According to PBEsol, the anti-NiAs-type NNb (10-10) surface (film thickness 7.7 Å) has an average distance from each atom to its closest neighbor of 2.139 Å, a vertical distance between the film's topmost and bottommost nuclei of 6.410 Å and a min. internuclear distance of 2.112 Å.
At the optB86b-vdW level, the (10-10) surface of PdCo2Si6 in P-3m1 (6.5 Å film) (remark: doubtful: it includes the strain energy of another functional's geometry) shows a surface formation energy of 1.83 J/m².
At the r2SCAN level, a neutral Hf-on-Zr antisite in Hf2ZrSe6 in P-3m1 (36-atom cell, from the pure elements) (remark: doubtful: it includes the strain energy of another functional's geometry) shows an E_form of 0.03 eV.
Measurements on LaO4Ta (P21/c) find a = 7.701, b = 5.561 Å (monoclinic P21/c, ceramic, powder XRD, on the paper's own axes). At the LDA level, monoclinic LaO4Ta shows a lattice constant a of 7.534 Å, a lattice parameter b of 5.491 Å, a unit-cell edge length c of 7.737 Å, a mass density of 8.113 g cm⁻³, an average distance from each atom to its closest neighbor of 2.018 Å and a conventional unit cell angle β of 100.9 deg.
According to PBE0@PBE, the tetragonal Al2GaInN4 (100) surface in #82 (film thickness 6.8 Å) has a computed lowest direct bandgap of 2.108 eV.
According to r2SCAN+SOC, the point defect Sb_Si in tetragonal LiRh2Si2 in #127 (on 1 of 12 sublattice sites) (remark: doubtful: it includes the strain energy of another functional's geometry) has an energy of substitution of 2.01 eV.
According to PBE, the (100) surface of La2Si3N4O3 in P-421m (11.7 Å film) has an electron affinity χ of 1.90 eV.
At the PBE level, the neutral point defect Sn_C (site 1 of 3) in hexagonal CSn in #186 (48-atom host supercell, Sn-rich regime) (remark: doubtful: it includes the strain energy of another functional's geometry) shows an E_form of 5.18 eV.
At the GFN1-xTB (tight binding) level, a neutral W vacancy in NbWSSe3 in P3m1 (24-atom cell) shows a DOS within ~0.4 eV of EF of 0.882 states/eV per atom.
Measurements on BNi (Cmcm) find a volume of 8.02 Å³/atom (diffraction). According to PET-OMat-S (machine-learned potential), CrB-type BNi has a V/N of 8.0 Å³/atom.
In experiments on OSn (P4/nmm), the electron affinity is 3.8 eV (printed film about 4 nm thick, UPS). According to optB86b-vdW, a two-dimensional (2D) nanosheet of orthorhombic OSn in #31 (N = 2 layers) has an electron affinity χ of 3.28 eV.
At the PBEsol level, rhombohedral AlAsBiGa in #160 shows a DOS within ~0.4 eV of EF of 0.065 states/eV per atom.
Experimentally, PdS2 (Pbca) has a = 5.46, b = 5.541, c = 7.531 Å (powder, on the paper's own axes) and a density of 4.75 g/cm³. At the LDA level, orthorhombic PdS2 in #61 shows a lattice constant a of 5.467 Å, a lattice parameter b of 5.529 Å, a unit-cell edge length c of 6.978 Å, a mass density of 5.371 g cm⁻³, an average distance from each atom to its closest neighbor of 2.155 Å and a min. internuclear distance of 2.077 Å.
At the PBE level, the neutral point defect V_Ta in hexagonal S2SnTa in #194 (periodic cell with 32 atoms) (remark: doubtful: the k-mesh, or the interpolation on it, may be too coarse) shows a DOS within ~0.4 eV of EF of 0.354 states/eV per atom.
At the PBEsol level, the tetragonal NiW (110) surface in #123 (film thickness 9.3 Å) shows a DOS within ~0.2 eV of EF of 0.943 states/eV per atom.
In experiments on AlAs (F-43m), the ionisation energy is 6 eV. According to HSE06@PBE, the SC16 AlAs (001) surface (film thickness 10.4 Å) has a valence band maximum below the vacuum level of 5.74 eV.
At the PBE+D3(BJ) level, a two-dimensional (2D) nanosheet of hexagonal InS in #194 (N = 2 layers) shows a cleaving energy of 0.30 J/m².
According to SCAN, the neutral point defect N_i in cubic ordered Al0.75In0.25N in #215 (periodic cell with 32 atoms) has a total magnetization of the cell of 1 Bohr magnetons and a largest atomic spin magnetic moment of 0.318 Bohr magnetons.
According to PBE, a sheet of TiSnS4 in P2/m (1 layer) has a DOS within ~0.2 eV of EF of 0.132 states/eV per atom.
At the vdW-DF-cx level, the orthorhombic CrHfN3Ti (010) surface in #44 (film thickness 6.5 Å) (remark: doubtful: it includes the strain energy of another functional's geometry) shows a surface formation energy of 1.72 J/m².
At the r2SCAN level, the L11 PdPt (11-20) surface (film thickness 5.6 Å) shows a vacuum work function of 5.29 eV.
At the PBEsol level, the (10-10) surface of C14 ZrMn2 in P63/mmc (12.6 Å film) shows an average distance from each atom to its closest neighbor of 2.542 Å, a vertical distance between the film's topmost and bottommost nuclei of 11.42 Å and a min. internuclear distance of 2.347 Å.
At the PBEsol level, a (100)-oriented slab of O2Sn (approximately 12 Å thick, with S on the outermost O sites) shows an average distance from each atom to its closest neighbor of 2.106 Å, a distance between the outermost atomic planes of 12.88 Å and a minimum distance d_min from a substitution site to any atom in the rest of the slab of 2.377 Å.
According to PBE, the InN (10-10) surface (film thickness 6.1 Å) (remark: doubtful: it includes the strain energy of another functional's geometry) has a surface formation energy of 1.22 J/m².